Calculated properties

TiMo7 in P4/mmm by MACE-MPA-0 (machine-learned potential) -> mean atomic volume 15.7 Å3/atom
rhombohedral Pt₂AgIn₄ in R-3m by HISS -> mean atomic volume 22.0 Å3/atom
rhombohedral PbHfS₃ in R-3 by HSE06 -> mean atomic volume 25.1 Å3/atom; vs experimental value: PbHfS3 (Pnma): volume = 23.40 Å³/atom (diffraction)
Ti₂GaC MAX phase, +1.2% uniaxial deformation along [0001] by PET-OMAD-S (machine-learned potential) -> mean atomic volume 13.4 Å3/atom